Simulation summary

| Formula | Symmetry | System | Theory | Remark | Volume per atom [A^3/atom] | experiment |
|---|---|---|---|---|---|---|
| tetragonal LuSF | No. 129 | - | rev-vdW-DF2 | doubtful: the cell isn't fully relaxed | 15 | LuSF (R-3m): volume 18.72 Å³/atom (diffraction) |
| trigonal RbScMnCl6 | No. 149 | - | DFT-r2SCAN | - | 30 | - |
| monoclinic Cu2CdGeSe2Te2 | No. 5 | - | SevenNet-l3i5 (machine-learned potential) | - | 27 | - |
| Zn3MoO6 | R3 | +2% biaxial strain in the (0001) plane | r2SCAN+D3(BJ)-ATM | - | 11 | - |
| cubic NbFe2In | No. 225 | - | OFR2 | - | 14 | - |
| orthorhombic SnS2 | No. 60 | - | DFT-PBEsol | - | 22 | - |
| cubic RhPSe | No. 198 | - | DFT (LDA) | - | 16 | - |
| orthorhombic MoWIrCu | No. 22 | - | HISS | - | 14 | - |
| orthorhombic ZnTiO3 | No. 36 | - | r2SCAN+rVV10 | - | 10 | - |
| trigonal GaB3As3P | No. 156 | - | PET-OMAD-S (machine-learned potential) | - | 15 | - |
| SrCa2Zr3N6 | C2/m | - | DFT-r2SCAN | - | 14 | - |
| orthorhombic CsRbLi4BiSb | No. 25 | at 4 gigapascals | vdW-DF2 | - | 28 | - |
| Mg5In | P-62m | - | DFT-PBEsol | - | 22 | - |
| tetragonal V8Pd | No. 139 | - | SG4 | - | 13 | - |
| tetragonal Ga3B4P7 | No. 119 | at 3 gigapascals | DFT-PBEsol | - | 15 | - |
| GaBP2 | R3m | +3% uniaxial strain along [1-100] | DFT (LDA) | - | 16 | - |
| Ti4TaCo3 | P4/mmm | - | EAM (force field) | - | 15 | - |
| cubic LiScAuAl | No. 216 | - | DFT (LDA) | - | 16 | - |
| rhombohedral Sn2Si7C | No. 160 | - | DFT-PBEsol | - | 20 | - |
| monoclinic Sn2SSeTe2 | No. 5 | - | DFT-PBEsol | - | 30 | - |
| tetragonal CaCuPtSi2 | No. 119 | +2.4% (001) biaxial strain | HSEsol | - | 17 | - |
| WTiNb2C4 | Pmm2 | - | DFT-PBEsol | - | 11 | - |
| SiC2N4 | Pn-3m | - | vdW-DF3-opt2 | - | 21 | - |
| hexagonal ZrGa2 | No. 191 | - | DFT-PBEsol | - | 17 | ZrGa2 (Cmmm): volume 17.69 Å³/atom (diffraction) |